compound; space group; system; method; remark; result; observed
InGaAl2Sb4; P3m1; -1% biaxial strain in the (0001) plane; PET-MAD-S 1.6 (machine-learned potential); -; "strain energy per atom 2.107 meV atom⁻¹; half-trace of the in-plane stress tensor (compression negative) -1.109 GPa"; -
Mn2PI; Cm; -3% uniaxial strain along [100], other dimensions held; DFT (PBE); doubtful; harmonic mean of the directional hole effective masses 0.471 m_0; -
Mg4TeSe3; R3m; biaxially strained by -3% in the (0001) plane, cell otherwise fixed; DFT (r2SCAN); -; CBM effective mass 0.22 m_0; -
NbTaN2; Imm2; ε_[001] = +1%, uniaxial; DFT (PBE); -; "strain energy per atom 1.631 meV atom⁻¹; axial stress under uniaxial loading (tensile positive) 5.158 GPa"; -
Rb2NiTe2; Immm; +2% uniaxial strain along [010], other dimensions held; MACE-MPA-0 (machine-learned potential); -; lowest optical phonon frequency at Γ (imaginary shown as negative) 41.42 cm⁻¹; -
tetrataenite (FeNi); -; Cmmm starting structure; MACE-MPA-0 (machine-learned potential); -; energy per atom referenced to the P4mm structure -17.34 meV atom⁻¹; -
In2AsSb; Cc; -; DFT (PBE); -; "D_calc 5.360 g/cm^3; average nearest-neighbour interatomic distance 2.733 Å; lattice parameter a 9.059 Å; lattice constant b 15.67 Å; lattice parameter c 8.709 Å; ∠(a, c) of the conventional cell 121.3 deg"; -
tetragonal TiBaO3; -; uniaxial ε_[001] = +2.4%, ε_⊥ = 0; rigid-ion Morse (force field); "doubtful; without LO-TO splitting"; ω_max(Γ) 628 cm⁻¹; unstrained TiBaO3 (P4mm): highest zone-centre phonon 515 cm⁻¹ (single crystal, Raman)